Simulation summary

When orthorhombic SnSiO4(110) in C222_1 (film thickness 10.2 Å) is calculated with HSE06@PBE, the ionization energy is 9.7 eV.
When a two-dimensional (2D) nanosheet of trigonal HfSeTe in P3m1 (thickness of 3 layers) is calculated with vdW-DF-cx, the density of states within about 0.2 eV of the Fermi level is 0.197 states/eV per atom.
When a Hf-for-Si substitution (Hf_{Si}) in rhombohedral Ge3Si3N8 in R3 (1 out of 6) is calculated with HSE06@PBE, the calculated widest gap near the Fermi level is 3.769 eV and the calculated gap between filled and empty levels is 3.769 eV.
We ran PBEsol on orthorhombic Ag5Cl3Br2 in Immm and found that its energy of formation is -0.4 eV/atom.
We ran PBE on hexagonal LiPt(11-20) in P-6m2 (film thickness 4.1 Å) and found that its density of states within about 0.2 eV of the Fermi level is 0.893 states/eV per atom.
When rhombohedral InGaS3 in R3c is calculated with LDA, the energy of formation is -0.7 eV/atom.
We ran rev-vdW-DF2 on a sheet of VSe2 in P-3m1 (2 layers) (remark: not the ground state) and found that its density of states within about 0.2 eV of the Fermi level is 0.737 states/eV per atom, its spin polarisation near the Fermi level is -4.80 % and its largest spin moment on one atom is 0.254 μB.
We ran PBEsol on orthorhombic Sr3As4 in Fdd2 and found that its lattice constant a is 14.72 Å, its lattice constant b is 17.77 Å, its lattice constant c is 5.933 Å, its density is 4.817 g/cm³, its mean distance to the nearest neighbour is 2.763 Å and its shortest distance between two atoms is 2.479 Å. Experiment gives it a = 14.84, b = 17.89, c = 5.97 Å (diffraction, on the paper's own axes).
When a neutral Mo-site vacancy (V_{Mo}) (site 1 of 5) in orthorhombic WMo7N8 in Pmm2 (32-atom supercell, elemental reference states) is calculated with PET-MAD-S 1.6 (machine-learned potential), the defect formation energy is 0.3 eV.
When cubic Ga4Sb3P in P-43m is calculated with LDA+SOC, the density of states within about 0.4 eV of the Fermi level is 0.053 states/eV per atom.
When Sn3S5Se in Cm is calculated with PBEsol+D3(BJ), the hole mass (harmonic mean over directions) is 0.753 m_e.
When a neutral Zr vacancy (site 1 of 2) in HfZr3N4 in Imm2 (32-atom cell) is calculated with r²SCAN+SOC, the density of states within about 0.4 eV of the Fermi level is 0.264 states/eV per atom.
We ran revTPSS on a neutral Pd antisite on the Pt site (Pd_{Pt}) in orthorhombic Co2PtPd in Cmmm (32-atom host supercell) and found that its density of states within about 0.4 eV of the Fermi level is 1.081 states/eV per atom, its spin polarisation near the Fermi level is -67.03 %, its net spin moment of the cell is 37.37 μB and its largest spin moment on one atom is 1.985 μB.
We ran PBE+D3(BJ) on a two-dimensional (2D) nanosheet of trigonal MoSSe in P-3m1 (thickness of 5 layers) and found that its cleavage energy is 0.6 J/m2.
When monoclinic Sc2In2Al3GaN8 in C2/m is calculated with PET-MAD-S 1.6 (machine-learned potential), the energy of formation is -1.0 eV/atom.
When the (010) surface of CoAgSn2 in Pmn21 (13.8 Å film) is calculated with PET-OMat-S (machine-learned potential), the surface energy is 0.5 J/m2.
When orthorhombic CaBi2(001) in Cmcm (film thickness 9.0 Å) is calculated with r²SCAN+D3(BJ), the work function is 3.6 eV.
When the (001) surface of SnF2 in P41212 (6.3 Å film) is calculated with PBE, the electron affinity is 2.7 eV.
When a sheet of TaWS4 in Cm (1 layer) is calculated with PBE+D3(BJ), the density of states within about 0.2 eV of the Fermi level is 0.441 states/eV per atom.
When hexagonal La2O3(0001) (film thickness 6.2 Å) is calculated with PBE+D3, the calculated smallest direct gap is 4.027 eV. Experimentally, La2O3 (C-form, Ia-3) has an optical gap of 5.6 eV (film, onset of strong absorption, UV absorption edge).
When monoclinic In2Al2AsSb3 in Pm is calculated with PET-OMAD-S (machine-learned potential), the shear modulus (Hill average) is 22.10 GPa, the Young's modulus (Hill average) is 57.58 GPa, the highest zone-centre vibration of the computed cell is 303.5 cm⁻¹, the Poisson's ratio (Hill average) is 0.303, the Vickers hardness (empirical estimate) is 3.337 GPa and the longitudinal speed of sound in a polycrystal is 3.949 km/s.
When a Zr-for-La substitution (Zr_{La}) in rock-salt LaAs (1 out of 27) is calculated with PBEsol, the density of states within about 0.4 eV of the Fermi level is 0.160 states/eV per atom.
When monoclinic Mg2ZnCdTe4 in Pm is calculated with revPBE, the volume is 35 Å³/atom.
We ran rVV10 on a two-dimensional (2D) nanosheet of rhombohedral GeSb2S2Te2 in R3m (thickness of 2 layers) (remark: doubtful) and found that its calculated smallest direct gap is 0.389 eV.